Simulation summary

compound  space group  system  theory  remark  result  measured
Al2IBr  C2/m  -  GW (G0W0@PBEsol)  -  calculated E_g 1.2 eV  -
CaSbO3  C2/m, No. 12  -  HSE  -  E_form -2.0 eV/atom  -
HfSi4C4Sn  Cm, No. 8  ε_biax = +1.5% in the (001) plane  HSE  -  calculated E_g 0.0 eV  -
ZrNi2Cd5  I4/mmm, No. 139  -  MACE-MPA-0 (machine-learned potential)  -  bulk modulus K 80 GPa  -
C4H12F4O2Se2Sn2  P-1  at 1 GPa  rVV10  -  hole effective mass (harmonic mean over directions) 2.255 mₑ  -
Mg2Ge5ZnO8  P4mm, No. 99  -  TASK  -  calculated E_g 0.9 eV  -
VPd3  P63/mmc, No. 194  -  PBEsol+SOC  -  density of electronic states g(E) within roughly 0.2 eV on either side of the Fermi level 0.921 states/eV per atom; largest atomic spin magnetic moment 1.177 μB; max. abs. orbital moment on a single atom 0.005 μB  -
Cd2InVAs4  I-4, No. 82  ε_biax = +1.5% in the (001) plane  TM  -  calculated E_g 0.0 eV  -
NaBaAgHfS4  I-4, No. 82  -  WC  -  E_form -1.3 eV/atom  -
LaIrPtSi2  P4/nmm, No. 129  -  SevenNet-l3i5 (machine-learned potential)  without LO-TO splitting  highest Γ-point phonon frequency 355 cm⁻¹  -
MnSe  P-3m1  -2% biaxial strain in the (0001) plane  r2SCAN+rVV10  -  unit-cell parameter a 4.131 Å; c-axis lattice parameter 6.443 Å; mass density 4.670 g/cc; ⟨d_NN⟩ 2.511 Å; minimum first-shell coordination distance d_min of Mn 2.511 Å; longest Mn–neighbour distance in the first coordination sphere 2.959 Å  MnSe (P-3m1): a = 4.3 Å (film, 1 layer, low-temperature STM); unstrained MnSe (cubic, Fm-3m): density = 5.45 g/cm³ (298 K)
MnSnGe  I4mm, No. 107  -  rSCAN  -  calculated E_g 0.0 eV  -
TaPt2Ni  I-4m2  -  MACE-MPA-0 (machine-learned potential)  -  cell volume per atom 15 Å³/atom  -
Ti6CuP2  P-62m, No. 189  -  HSE  -  lowest optical phonon frequency at Γ (imaginary shown as negative) 160.8 cm⁻¹  -
NpN2  Fm-3m, No. 225  -  r²SCAN  -  elastic stiffness c12 111.6 GPa; elastic stiffness c44 73.45 GPa; largest atomic spin magnetic moment 1.646 μB; Poisson's ratio (Hill) 0.302; polycrystalline longitudinal sound velocity 5.541 km s⁻¹; transverse elastic wave velocity in the polycrystal 2.953 km s⁻¹  -
CsPdO6Br  P312, No. 149  ε_biax = +0.75% in the (11-20) plane  DD-r2SCANH  -  calculated E_g 3.9 eV  -
Cd3Zn3SSe5  Cm, No. 8  -  BLYP+D3  -  electron effective mass m* 0.09 mₑ  -
carbon dioxide (CO2)  Cmce, No. 64  -  r2SCAN+D3(BJ)  -  absorption edge at α = 10 μm⁻¹ 8.411 eV; reflectivity at 589 nm 4.676 %; refractive index at 589 nm 1.552; extinction coefficient at 589 nm 0.000; refractive index at 193 nm 1.775; extinction coefficient at 193 nm 0.000  CO2 (solid, Pa-3): refractive index = 1.41 (at 589 nm)
Zr4SnSe6Te4  P3m1, No. 156  -  rev-vdW-DF2  -  cell volume per atom 28 Å³/atom  -
Ba5TaSb3O15  P3m1, No. 156  -  mBJ  -  electron effective mass m* 0.51 mₑ  -
Ca2Ag5Al2  P4/mmm, No. 123  -  DFT-LDA  -  cell volume per atom 19 Å³/atom  -
SrAuO2  R-3m, No. 166  -  HSE  -  elastic stiffness c44 2.57 GPa  -
Li3MgPd4Zn4  Cm, No. 8  -  OFR2  doubtful: it includes the strain energy of another functional's geometry  E_form -0.5 eV/atom  -
NiAs-type aluminum arsenide  P63/mmc, No. 194  -  r²SCAN  -  bulk modulus K 94 GPa  bulk modulus = 73 GPa (NiAs type, high-pressure phase, extrapolated to zero pressure, EDXD)
PdAuAg2Sn6  P2, No. 3  -  GGA-PBEsol  -  E_form -0.1 eV/atom  -
cesium titanium(IV) iodide (Cs2TiI6)  Fm-3m, No. 225  -  GGA-PBEsol  -  lowest optical phonon frequency at Γ (imaginary shown as negative) 21.66 cm⁻¹; signed birefringence (n_ε − n_ω) 0.000  -
beta-oxygen (O)  -  ε_biax = -2% in the (0001) plane  r2SCAN+D3(BJ)  -  magnetic moment 1.0 μB per atom  -
ordered CrCu2Al2.5In1.5  C2, No. 5  -  PET-OMat-S (machine-learned potential)  -  arithmetic mean of the Voigt and Reuss shear moduli 29.24 GPa; isotropic Young's modulus in the Voigt–Reuss–Hill (VRH) scheme 78.69 GPa; Poisson's ratio (Hill) 0.345; polycrystalline longitudinal sound velocity 4.588 km s⁻¹; transverse elastic wave velocity in the polycrystal 2.229 km s⁻¹; Debye temperature (elastic) 290.7 K  -
La2O3  Pnma  -  HSE  -  mass density 6.871 g/cc; ⟨d_NN⟩ 2.402 Å; unit-cell parameter a 6.286 Å; lattice parameter b 3.586 Å; c-axis lattice parameter 13.97 Å; first-shell ⟨d⟩ at the La site 2.528 Å  La2O3 (hexagonal, P-3m1): density = 6.565 g/cm³
Nb6Cr  C2/m  -  r²SCAN  -  cell volume per atom 17 Å³/atom  -
Al6Te2Se3S  P3m1, No. 156  ε_biax = +1% in the (0001) plane  GLLB-SC  -  electron effective mass m* 0.49 mₑ  -
NpAl2  Fd-3m  -  MACE-MPA-0 (machine-learned potential)  -  cell volume per atom 19 Å³/atom  -